Calculated properties

- CoNiCu (space group I4mm), (110) surface, 8.8 Å film: PBE magnetic moment 0.79 μB/atom
- CuAu-ordered AlGaN₂: PBE excess enthalpy over a mechanical mixture of F-43m GaN and F-43m AlN 2.258 meV atom⁻¹
- Ni2SSe (space group P-6m2), (11-20) surface, 5.3 Å film: PBEsol workfunction 5.04 eV
- PtNiSi2 (space group Pmc21): PBE+rVV10L electronic DOS in a window of about ±0.2 eV centered on the Fermi energy 0.231 states/eV per atom
- LiGaS₂ (space group P-3m1, No. 164), (10-10) surface plane, t_film = 18.3 Å: PBE+D3(BJ) (remark: doubtful: it includes the strain energy of another functional's geometry) surface energy per unit area 0.82 J m⁻²
- Pt₂Si (space group P-62m, No. 189): r2SCAN volume per atom 14.6 Å³ per atom [observed: Pt2Si (I4/mmm): volume 15.49 Å³/atom (diffraction)]
- Cd₅S₂Se₂Te (space group Imm2, No. 44), (100) surface plane, t_film = 8.6 Å: PET-OMAD-S (machine-learned potential) surface energy per unit area 0.32 J m⁻²
- WP (space group P-6m2), (11-20) surface, 6.4 Å film: PBE electronic DOS in a window of about ±0.2 eV centered on the Fermi energy 0.582 states/eV per atom
- KSnAs, (10-10) film, about 7 Å thick: PBEsol ionization potential 3.22 eV
- InGaAl₂N₄ (space group P-42m, No. 111), neutral In vacancy (VIn), 64-atom supercell: r2SCAN+rVV10 total spin moment per cell 3 Bohr magnetons, maximum atom-resolved spin moment 0.504 Bohr magnetons
- RuIn₃ (space group P4₂/mnm, No. 136): PET-OMAD-S (machine-learned potential) formation energy per atom -0.15 eV atom⁻¹
- Pt₄S₃Se₅ (space group P3m1, No. 156), Cl-on-S substitution (ClS) (site 1 of 3), 1-in-9 replacement: vdW-DF-C09 (remark: doubtful: it includes the strain energy of another functional's geometry) energy of substitution 0.47 eV
- ZnSnCTe (space group R3m, No. 160): PBEsol volume per atom 21.2 Å³ per atom
- BaSrCu₄O₄ (space group I-4m2, No. 119): PBEsol average electron effective mass 0.36 m0
- CoCu₃ (space group R-3m, No. 166), (11-20) surface plane, t_film = 6.2 Å: PBEsol surface energy per unit area 2.13 J m⁻²
- Cu, (111) surface plane, t_film = 12.6 Å: PW91 workfunction 4.80 eV [observed: work function 4.94 eV (fcc, single crystal, (111) face, photoemission)]
- MgZnO₂ (space group P4/mmm, No. 123), (110) surface plane, t_film = 12.7 Å: PBEsol computed VBM–CBM gap 1.32 eV [observed: MgZnO2 (alloy, P63mc): band gap 4.5 eV (film)]
- PdZnAl (space group F-43m, No. 216), (110) surface plane, t_film = 6.2 Å: MACE-MPA-0 (machine-learned potential) surface energy per unit area 0.88 J m⁻²
- AgNO₂ (space group Imm2, No. 44), 2D slab, 3-layer stack: rVV10 ionization potential 6.58 eV
- KFeSe₂ (space group C2/c, No. 15), Ni-on-Fe substitution (NiFe), 1-in-8 replacement: HSEsol computed largest energy gap near the Fermi level 1.277 eV, computed electronic gap between occupied and empty levels 1.277 eV, total spin moment per cell 2 Bohr magnetons, maximum atom-resolved spin moment 3.610 Bohr magnetons
- AgAu2 (space group Immm), (010) surface, 10.2 Å film: LDA (remark: doubtful: it includes the strain energy of another functional's geometry) surface energy per unit area 1.36 J m⁻²
- PdNi (space group P-6m2, No. 187): MACE-MPA-0 (machine-learned potential) volume per atom 13.4 Å³ per atom
- Zr₃Al, (0001)-oriented slab, roughly 10 angstroms thick: LDA workfunction 4.24 eV
- YMn₂GeC (space group Cmcm, No. 63), (100) surface plane, t_film = 5.6 Å: PBEsol (remark: doubtful) maximum atom-resolved spin moment 1.995 Bohr magnetons
- InAlAsSb (space group Pm, No. 6), Pb-on-Al substitution (PbAl) (next to 3 As and 1 Sb), 1-in-8 replacement: r2SCAN computed electronic gap between occupied and empty levels 0.000 eV
- SnGeTe₂ (space group P4/mmm, No. 123), (110) surface plane, t_film = 15.3 Å: revPBE (remark: doubtful: it includes the strain energy of another functional's geometry) surface energy per unit area 0.05 J m⁻²
- CdHgTe₂ (space group R3m, No. 160), (11-20) surface plane, t_film = 7.0 Å: PET-MAD-S 1.6+D3(BJ) (machine-learned potential) surface energy per unit area 0.37 J m⁻²
- Li₂AgSn (space group F-43m, No. 216), Pd-on-Ag substitution (PdAg), 1-in-8 replacement: PBE electronic DOS in a window of about ±0.4 eV centered on the Fermi energy 0.279 states/eV per atom
- TiIn (space group Imma, No. 74): PBEsol density 7.186 g/cm^3, mean NN distance 2.828 Å, unit-cell parameter a 3.261 Å, b-axis lattice constant 4.752 Å, c lattice constant 9.702 Å, avg. distance from Ti to its 12 NNs 3.021 Å
- LiGaTe₂, (11-20)-oriented slab, thickness t ≈ 11 Å (ordered-cell indices): r2SCAN ionization potential 5.43 eV
- LiWO₃ (space group R-3c, No. 167): PET-MAD-S 1.6 (machine-learned potential) volume per atom 10.3 Å³ per atom
- CuSnO₂ (space group P4mm, No. 99), 2D slab, 1 ML: LDA (remark: doubtful) electronic DOS in a window of about ±0.2 eV centered on the Fermi energy 0.227 states/eV per atom